Calculations on RbBSe3 (#14) (+1.6% biaxial strain in (100), no Poisson relaxation) with PBE0@PBE yield a theoretical minimum direct band gap of 3.356 eV. Calculations on Ga2AlN3 (P3m1) with MACE-MPA-0+D3(BJ) (machine-learned potential) yield a min. optical phonon freq. at Γ (imag. as negative) of 111.1 cm⁻¹. With DFT (PBEsol), we obtain for lead yttrium tantalum fluoride (Pb2YTaF12) (#21) a mean atomic volume of 14.4 A^3/atom. With rigid-ion Morse (force field), we obtain for SnSiO4 (P2) (at 6 GPa) a mean atomic volume of 11.1 A^3/atom. Calculations on HfPtS2Se2 (#6) (uniaxial [010] strain of -1%) with PBE+D3(BJ) yield a longest Hf bond length in the first coordination shell of 2.714 Å. Calculations on niobium vanadium silicide (NbV3Si4) (#47) with PET-OMat-S (machine-learned potential) yield a mean atomic volume of 13.8 A^3/atom. With DFT (r2SCAN), we obtain for lutetium lanthanum ruthenium silicide (LuLaRu6Si4) (#191) (at 1.5 gigapascals) a N(E) within ~0.4 eV of EF of 0.758 states/eV per atom. With PBE+U, we obtain for magnesium chromium gallium oxide (Mg2CrGaO5) (#194) a net magnetic moment μ of 0.33 μB/atom. Calculations on SrPb2TeO6 (#225) with DFT (PBE) yield a mean atomic volume of 15.7 A^3/atom. Calculations on NiAs-type titanium arsenide (#194) (+0.8% isotropic strain within the (0001) plane) with DFT (PBEsol) yield a strain perpendicular to the (0001) plane of -0.792 %. With DFT (PBE), we obtain for PbSi5Ge6 (#156) a N(E) within ~0.4 eV of EF of 0.140 states/eV per atom. With DFT (r2SCAN), we obtain for a nanosheet of Bi2SSeTe (-0.75% equibiaxial in-plane strain) (remark: doubtful) a conduction band minimum below the vacuum level of 4.52 eV. Calculations on wurtzite aluminum antimonide (#186) (+2.4% isotropic strain within the (0001) plane) with MACE-MPA-0 (machine-learned potential) yield a strain energy per atom of 10.64 meV atom⁻¹ and a mean biaxial stress (tension positive) of 2.283 GPa. Calculations on niobium tungsten oxide (NbW3O8) (#65) with DFT (PBEsol) yield a mean atomic volume of 11.2 A^3/atom. With DFT (PBEsol), we obtain for 14H-silicon carbide (+3% isotropic strain within the (10-10) plane) (remark: doubtful) a strain energy per atom of 28.94 meV atom⁻¹. With GFN1-xTB (tight binding), we obtain for gallium aluminum phosphide (GaAlP2) (#160) (+3.6% [0001]/[1-100] shear strain) a min. optical phonon freq. at Γ (imag. as negative) of 65.33 cm⁻¹. With DFT-LDA, we obtain for K2ClBr (#123) a ΔHf of -2.09 eV atom⁻¹. With DFT-LDA, we obtain for gray tin (tin) a Voigt-Reuss-Hill Poisson ratio ν_VRH of 0.247, a hardness (Vickers, empirical estimate) of 4.197 GPa, a longitudinal acoustic velocity (polycrystalline average) of 3.719 km/s, an isotropic aggregate VS of 2.156 km/s and a θD^el of 222.2 K. When it is measured, the Debye temperature is 210 K (gray, calorimetric, low-temperature limit). When Sn (I41/amd) is measured, the longitudinal speed of sound is 3.32 km/s (293 K, isotropic solid) and the transverse speed of sound is 1.67 km/s (polycrystal, 295 K). When Sn (beta (white tin), I41/amd) is measured, the Poisson's ratio is 0.33. When Sn (body-centred tetragonal, I41/amd) is measured, the Vickers hardness is 5.2 kgf/mm². Calculations on lanthanum vanadium telluride (LaVTe4) (#10) with rVV10 yield a net magnetic moment μ of 0.23 μB/atom. With r2SCAN+rVV10, we obtain for zirconium cobalt germanide (ZrCo6Ge6) (#191) (+2% isotropic strain within the (0001) plane) a N(E) within ~0.4 eV of EF of 0.589 states/eV per atom, a strain energy per atom of 10.44 meV atom⁻¹ and a mean biaxial stress (tension positive) of 6.326 GPa. With DFT (PBE), we obtain for ZrMoGeSi3 (#38) (uniaxial [100] strain of -2.25%) a N(E) within ~0.2 eV of EF of 0.391 states/eV per atom. With RPBE, we obtain for Mg2STe (#160) a single-crystal elastic constant C33 of 66.45 GPa, a single-crystal elastic constant C44 of 12.55 GPa, a Voigt-Reuss-Hill Poisson ratio ν_VRH of 0.319, a longitudinal acoustic velocity (polycrystalline average) of 4.434 km/s, an isotropic aggregate VS of 2.284 km/s and a θD^el of 245.5 K. Calculations on Ni (nickel) with optB88-vdW yield a mean atomic volume of 10.8 A^3/atom. In the lab, it shows a volume of 10.94 Å³/atom (293 K, diffraction). Calculations on Ge2S3Se (P3m1) with PBE+D3(BJ) yield a min. optical phonon freq. at Γ (imag. as negative) of 31.95 cm⁻¹.